MnSe2O6 (P21/c) was studied in r²SCAN, where its atomic volume equals 13.9 A^3/atom. In₂NAs (P-4m2) was studied in GGA-PBEsol, where its atomic volume equals 21.1 A^3/atom. Within GGA-PBE, MgZnSe2 (P3m1) (+1.6% biaxial strain in the (0001) plane) is found to have an atomic volume of 25.8 A^3/atom. Within DFT-LDA, LiSbS₂ (C2/c) (remark: doubtful) is found to have an atomic volume of 19.2 A^3/atom. Within GGA-PBE, the cesium sulfide Cs₂S₃ (Cmc2₁) is found to have an atomic volume of 34.9 A^3/atom. In experiments on it, the volume is 34.21 Å³/atom (diffraction). In₆P₃As₂Sb (P3m1) was studied in rSCAN, where its atomic volume equals 28.0 A^3/atom. the lanthanum nickel carbide LaNiC₂ (Amm2) was studied in GGA-PBEsol, where its atomic volume equals 13.5 A^3/atom. Y₄PO₄Cl (C2/m) was studied in SevenNet-0 (machine-learned potential), where its atomic volume equals 18.0 A^3/atom.